Simulation summary

* tetragonal Zn$_5$S$_4$Te in #119, biaxial ε$_∥$ = -4.5%, (001) plane: LDA average volume per atom 19.4 Å³ per atom
* orthorhombic PtCo$_2$Al$_6$ in #71: PET-OMat-S (machine-learned potential) wavenumber of the lowest-lying optical phonon at the Brillouin zone centre (negative if imaginary) 87.14 1/cm
* tetragonal Sc$_3$In$_2$N$_5$ in #139: PET-OMat-S+D3(BJ) (machine-learned potential) wavenumber of the lowest-lying optical phonon at the Brillouin zone centre (negative if imaginary) 95.36 1/cm
* hexagonal Nb$_2$SeS in #187: PBE density of states within about 0.2 eV of the Fermi energy 0.720 states/eV per atom, mean magnitude of the group velocity on the Fermi surface 4.653 10⁵ m/s
* FeCoB2 in Pmc21, +2.4% uniaxial strain along [001]: MACE-MPA-0 (machine-learned potential) energy relative to the unstrained structure 3.498 meV per atom, uniaxial tensile stress (negative in compression) 5.883 GPa
* InGaAlP3 in Imm2, +2% biaxial strain in the (001) plane: PBE (remark: doubtful) static dielectric constant 13.1
* orthorhombic Fe$_7$Co in #65: PBEsol density of states within about 0.2 eV of the Fermi energy 0.879 states/eV per atom, spin polarization near the Fermi level 31.70 %, maximum local spin moment 2.385 Bohr magnetons
* otavite (CdCO3) in R-3c: PBE+D3 theoretical band gap 2.70 eV
* tetragonal CaZn$_2$Ge$_2$ in #129: PBE density of states within about 0.2 eV of the Fermi energy 0.212 states/eV per atom
* trigonal Sn$_3$Si$_5$C$_4$Ge$_4$ in #156, at a pressure of 2.5 GPa: PBEsol average volume per atom 17.1 Å³ per atom
* CdMn2SnO6 in R3: LDA maximum local spin moment 3.741 Bohr magnetons
* tetragonal TiCoNiSi$_2$ in #119: PBE average volume per atom 12.9 Å³ per atom
* delafossite CuRhO2 in R-3m, +1.5% shear strain between [0001] and [1-100]: PBEsol (remark: doubtful) electron effective mass m* 0.52 m_e
* cubic Cs$_2$AgSbCl$_6$: PET-OMat-S (machine-learned potential) formation energy per atom -1.47 eV/atom
* cubic Ti$_3$NbN$_4$ in #221: PBE (remark: doubtful: it includes the strain energy of another functional's geometry) formation energy per atom -1.51 eV/atom
* monoclinic CuMnO$_2$ in #12: PBE maximum local spin moment 3.641 Bohr magnetons; vs experimental value: ordered moment = 3.03 μB (for Mn, 4 K, neutron powder diffraction)
* face-centered cubic Cd: PET-OMat-S (machine-learned potential) elastic stiffness coefficient c$_{11}$ 57.75 GPa, elastic stiffness coefficient c$_{12}$ 29.08 GPa, elastic stiffness coefficient c$_{44}$ -3.50 GPa
* CdCu2O3 in I-4m2: PBE formation energy per atom -0.59 eV/atom
* tetragonal GaAlP$_2$ in #115: PET-OMAD-S (machine-learned potential) average volume per atom 20.3 Å³ per atom
* hexagonal WMoS$_4$ in #187, ε = +1.5% along [0001], all other strain components zero: PET-OMAD-S+D3(BJ) (machine-learned potential) wavenumber of the lowest-lying optical phonon at the Brillouin zone centre (negative if imaginary) 33.87 1/cm
* tetragonal HfO$_2$ in #137: GW (G₀W₀@LDA) theoretical E$_g$^dir 6.678 eV; vs experimental value: HfO2 (phase not stated): smallest direct gap = 5.9 eV
* orthorhombic NbW$_3$S$_8$ in #25: LDA (remark: doubtful: it includes the strain energy of another functional's geometry) formation energy per atom -1.16 eV/atom
* orthorhombic ScBa$_2$TaO$_6$ in #25: HSEsol theoretical band gap 2.62 eV; vs experimental value: ScBa2TaO6 (Fm-3m): band gap = 4.66 eV (powder, diffuse reflectance)
* monoclinic Cs$_2$Rb$_2$NBr in #6, keeping the Cs$_2$Rb$_2$NCl lattice: LDA (remark: doubtful) density of states within about 0.4 eV of the Fermi energy 0.198 states/eV per atom
* KSr₂AsBr₂ in P6̄m2: PBEsol calculated density 3.737 g/cm³, average nearest-neighbour interatomic distance 3.171 Å, unit-cell parameter a 4.395 Å, unit-cell edge length c 11.93 Å, average Br-site bond length (6 nearest neighbors) 3.310 Å
* In2B4N5As in Cm: rVV10 average volume per atom 15.0 Å³ per atom
* tetragonal Bi$_2$Sr$_2$CaCu$_2$O$_8$ in #139: PBE+D3(BJ) (remark: doubtful) density of states within about 0.4 eV of the Fermi energy 0.165 states/eV per atom
* Sn4SSe2Te in Pm: optB88-vdW average volume per atom 30.7 Å³ per atom
* monoclinic SbB$_3$N$_4$ in #12: r2SCAN+rVV10 theoretical band gap 0.00 eV
* tetragonal Sb$_2$Sr$_2$CaFe$_2$O$_8$ in #139: HSE06 maximum local spin moment 3.493 Bohr magnetons
* tetragonal RbFeH$_4$ in #123: HSE06 (remark: not the ground state) maximum local spin moment 1.322 Bohr magnetons
* rock-salt AgCl, biaxial ε$_∥$ = -3%, (110) plane: GW (G₀W₀@PBE) theoretical E$_g$^dir 4.387 eV; vs experimental value: unstrained AgCl (Fm-3m): smallest direct gap = 5.15 eV